We ran GGA-PBEsol on ordered Si0.5Ge0.5 (space group Cm) and found that its unit-cell edge length a is 20.41 Å, its b is 3.932 Å, its lattice parameter c is 5.554 Å, its D_calc is 3.898 g/cc, its average nearest-neighbor distance is 2.383 Å and its angle β between the conventional lattice vectors a and c is 105.7 deg.

When Cr6Fe6B (space group Fd-3m) is calculated with GGA-PBE, the unit-cell edge length a is 10.44 Å.

We ran r²SCAN on ordered Ga0.5Al0.5N (space group P3m1) (-0.8% (0001) biaxial strain) and found that its unit-cell edge length a is 3.122 Å, its lattice parameter c is 15.33 Å, its D_calc is 4.803 g/cc, its average nearest-neighbor distance is 1.904 Å, its smallest first-neighbour distance of aluminum is 1.890 Å and its longest Al–X distance (X = first-shell neighbor) is 1.898 Å.

When In2O3 (space group Pbcn) (+0.5% biaxial strain in the (001) plane) is calculated with r²SCAN, the unit-cell edge length a is 8.031 Å, the b is 5.555 Å, the lattice parameter c is 5.597 Å, the D_calc is 7.386 g/cc, the average nearest-neighbor distance is 2.148 Å and the smallest first-neighbour distance of indium is 2.139 Å. As measured, In2O3 (Pbcn) has a = 7.929, b = 5.482, c = 5.59 Å (powder, on the paper's own axes). As measured, unstrained In2O3 (Ia-3) has a density of 7.2 g/cm³.

We ran GGA-PBE on AlNbO4 (space group Cmmm) (-1% (001) biaxial strain) and found that its unit-cell edge length a is 6.368 Å, its b is 6.520 Å, its lattice parameter c is 3.011 Å, its D_calc is 4.885 g/cc, its average nearest-neighbor distance is 1.946 Å and its smallest first-neighbour distance of niobium is 1.964 Å.

We ran GGA-PBE on ordered W0.5Mo0.5N (space group P3m1) and found that its unit-cell edge length a is 5.738 Å, its lattice parameter c is 5.727 Å, its D_calc is 12.52 g/cc, its average nearest-neighbor distance is 2.163 Å, its smallest first-neighbour distance of nitrogen is 2.143 Å and its longest N–X distance (X = first-shell neighbor) is 2.240 Å.

We ran GGA-PBE on MgFeAu (space group Amm2) (P = 5 GPa) and found that its unit-cell edge length a is 4.337 Å, its b is 8.552 Å, its lattice parameter c is 4.975 Å, its D_calc is 9.975 g/cc, its average nearest-neighbor distance is 2.641 Å and its avg. NN distance at the Fe site (12 neighbors) is 2.779 Å.

When ordered AlSb0.5As0.5 (space group R3m) (-2.4% (0001) biaxial strain) is calculated with GGA-PBE, the unit-cell edge length a is 4.129 Å, the lattice parameter c is 21.02 Å, the D_calc is 4.022 g/cc, the average nearest-neighbor distance is 2.521 Å, the smallest first-neighbour distance of aluminum is 2.483 Å and the longest Al–X distance (X = first-shell neighbor) is 2.684 Å.

When NaZnHCl2 (space group Pmmm) (P = 10 GPa) is calculated with GGA-PBE, the unit-cell edge length a is 3.275 Å, the b is 3.351 Å, the lattice parameter c is 6.747 Å, the D_calc is 3.594 g/cc, the average nearest-neighbor distance is 2.209 Å and the smallest first-neighbour distance of zinc is 1.638 Å.

We ran r²SCAN on Mg2BiSb3O12 (space group Cmm2) and found that its unit-cell edge length a is 6.646 Å, its b is 6.674 Å, its lattice parameter c is 9.397 Å, its D_calc is 6.494 g/cc and its average nearest-neighbor distance is 1.997 Å.

When YSc2N3 (space group P-3m1) is calculated with GGA-PBE, the unit-cell edge length a is 3.287 Å, the lattice parameter c is 16.09 Å, the D_calc is 4.872 g/cc, the average nearest-neighbor distance is 2.308 Å, the smallest first-neighbour distance of yttrium is 2.388 Å and the longest Y–X distance (X = first-shell neighbor) is 2.388 Å.

When TiVO4 (space group Cmmm) (-1% uniaxial strain parallel to [001]) is calculated with GGA-PBE, the unit-cell edge length a is 6.538 Å, the b is 6.597 Å, the lattice parameter c is 2.874 Å, the D_calc is 4.363 g/cc, the average nearest-neighbor distance is 1.928 Å and the smallest first-neighbour distance of oxygen is 1.919 Å.

When AlB5N4P2 (space group Cm) (at 4 GPa) is calculated with rev-vdW-DF2, the unit-cell edge length a is 14.49 Å, the b is 2.794 Å, the lattice parameter c is 8.612 Å, the D_calc is 2.465 g/cc, the average nearest-neighbor distance is 1.567 Å and the smallest first-neighbour distance of phosphorus is 1.763 Å.

When Cu2CdSnO4 (space group P-3m1) (+1.2% (0001) biaxial strain) is calculated with GGA-PBEsol, the unit-cell edge length a is 3.452 Å, the lattice parameter c is 11.39 Å, the D_calc is 5.967 g/cc, the average nearest-neighbor distance is 1.900 Å, the smallest first-neighbour distance of copper is 1.752 Å and the longest Cu–X distance (X = first-shell neighbor) is 1.845 Å.

We ran GGA-PBEsol on TiMoN2 (space group P63/mmc) (at 4 GPa) and found that its unit-cell edge length a is 2.820 Å, its lattice parameter c is 11.05 Å, its D_calc is 7.496 g/cc and its average nearest-neighbor distance is 2.127 Å.

When TiCrNi2C2 (space group P-62m) is calculated with GGA-PBE, the unit-cell edge length a is 7.764 Å and the lattice parameter c is 3.232 Å.

When BiSbAs2O10 (space group P-1) (+2% (100) biaxial strain) is calculated with GGA-PBE, the unit-cell edge length a is 5.521 Å, the b is 5.881 Å, the lattice parameter c is 7.547 Å, the D_calc is 4.969 g/cc, the average nearest-neighbor distance is 1.809 Å and the smallest first-neighbour distance of bismuth is 2.102 Å.

When ZnMn2Se4 (space group Fd-3m) is calculated with GGA-PBEsol, the unit-cell edge length a is 10.46 Å, the D_calc is 5.707 g/cc, the average nearest-neighbor distance is 2.455 Å, the smallest first-neighbour distance of manganese is 2.523 Å and the longest Mn–X distance (X = first-shell neighbor) is 2.523 Å. In the lab, it shows a = 10.9 Å (spinel).

We ran GGA-PBEsol on hcp Y (space group P63/mmc) (+2.4% (0001) biaxial strain) and found that its unit-cell edge length a is 3.679 Å, its lattice parameter c is 5.518 Å, its D_calc is 4.564 g/cc, its average nearest-neighbor distance is 3.482 Å, its smallest first-neighbour distance of yttrium is 3.482 Å and its longest Y–X distance (X = first-shell neighbor) is 3.679 Å. When unstrained Y (P63/mmc) is measured, the density is 4.472 g/cm³ (293 K). When unstrained Y (α, P63/mmc) is measured, a = 3.647, c = 5.731 Å.

When MoVSn2Se8 (space group P2/m) (P = 6 GPa) is calculated with rev-vdW-DF2, the unit-cell edge length a is 6.712 Å, the b is 3.463 Å, the lattice parameter c is 10.83 Å, the D_calc is 6.718 g/cc, the average nearest-neighbor distance is 2.526 Å and the smallest first-neighbour distance of vanadium is 2.447 Å.

We ran GGA-PBEsol on FePtNi2 (space group Pmma) (-1.2% uniaxial strain parallel to [100]) and found that its unit-cell edge length a is 5.172 Å, its b is 3.568 Å, its lattice parameter c is 5.160 Å, its D_calc is 12.85 g/cc, its average nearest-neighbor distance is 2.466 Å and its smallest first-neighbour distance of iron is 2.393 Å.

When MgZn2O3 (space group Cm) (+2.4% (100) biaxial strain) is calculated with GGA-PBEsol, the unit-cell edge length a is 11.51 Å, the b is 3.339 Å, the lattice parameter c is 7.836 Å, the D_calc is 4.648 g/cc, the average nearest-neighbor distance is 1.984 Å and the smallest first-neighbour distance of zinc is 1.979 Å.

We ran GGA-PBEsol on HfZrTiO6 (space group P3m1) and found that its unit-cell edge length a is 3.529 Å, its lattice parameter c is 8.495 Å, its D_calc is 7.495 g/cc and its average nearest-neighbor distance is 2.105 Å.

When Ag2Co7Sn3 (space group P3m1) is calculated with GGA-PBEsol, the unit-cell edge length a is 4.208 Å, the lattice parameter c is 10.84 Å, the D_calc is 9.835 g/cc and the average nearest-neighbor distance is 2.504 Å.

We ran GGA-PBEsol on In2AlP2As (space group P3m1) and found that its unit-cell edge length a is 4.103 Å, its lattice parameter c is 10.09 Å, its D_calc is 4.441 g/cc and its average nearest-neighbor distance is 2.490 Å.

When alpha-MoSi2 (space group I4/mmm) is calculated with GGA-PBE, the unit-cell edge length a is 3.217 Å, the lattice parameter c is 7.874 Å, the D_calc is 6.198 g/cc and the average nearest-neighbor distance is 2.605 Å. Experiment gives MoSi2 (I4/mmm) a = 3.2, c = 7.85 Å (tetragonal) and a density of 6.24 g/cm³ (tetragonal, X-ray density).

When Al2O3 (space group C2/m) (P = 7.5 GPa) is calculated with GGA-PBEsol, the unit-cell edge length a is 11.60 Å, the b is 2.889 Å, the lattice parameter c is 5.594 Å, the D_calc is 3.726 g/cc, the average nearest-neighbor distance is 1.774 Å and the shortest Al nearest-neighbor distance is 1.748 Å. In experiments on Al2O3 (C2/m), a = 11.854, b = 2.904, c = 5.622 Å (neutron powder diffraction, on the paper's own axes). In experiments on Al2O3 (θ, C2/m) at ambient pressure, the density is 3.69 g/cm³.

When SnGe2Si3N8 (space group C2) is calculated with r²SCAN, the unit-cell edge length a is 9.476 Å, the b is 6.793 Å, the lattice parameter c is 6.642 Å, the D_calc is 4.969 g/cc, the average nearest-neighbor distance is 1.768 Å and the angle β between the conventional lattice vectors a and c is 134.0 deg.

We ran DFT-LDA on infinite-layer CaCuO2 (+1.2% (001) biaxial strain) and found that its unit-cell edge length a is 3.831 Å, its lattice parameter c is 3.083 Å, its D_calc is 4.977 g/cc, its average nearest-neighbor distance is 2.051 Å, its smallest first-neighbour distance of calcium is 2.459 Å and its longest Ca–X distance (X = first-shell neighbor) is 2.459 Å. When unstrained CaCuO2 (tetragonal, P4/mmm) is measured, a = 3.85, c = 3.16 Å.

When PbSiGe2 (space group P3m1) is calculated with GGA-PBE, the unit-cell edge length a is 4.199 Å, the lattice parameter c is 7.090 Å, the D_calc is 5.838 g/cc, the average nearest-neighbor distance is 2.517 Å, the smallest first-neighbour distance of lead is 2.687 Å and the longest Pb–X distance (X = first-shell neighbor) is 2.785 Å.

We ran PBE+D3(BJ) on Sn2S3Se (space group P3m1) (+2% biaxial strain in the (0001) plane) and found that its unit-cell edge length a is 3.783 Å, its lattice parameter c is 23.10 Å, its D_calc is 4.787 g/cc, its average nearest-neighbor distance is 2.640 Å, its smallest first-neighbour distance of sulfur is 2.613 Å and its longest S–X distance (X = first-shell neighbor) is 2.619 Å.

When NaLaZn2Cd2P4 (space group Pm) (+2% uniaxial strain parallel to [010]) is calculated with GGA-PBEsol, the unit-cell edge length a is 6.965 Å, the b is 4.240 Å, the lattice parameter c is 7.117 Å, the D_calc is 5.067 g/cc, the average nearest-neighbor distance is 2.589 Å and the smallest first-neighbour distance of cadmium is 2.535 Å.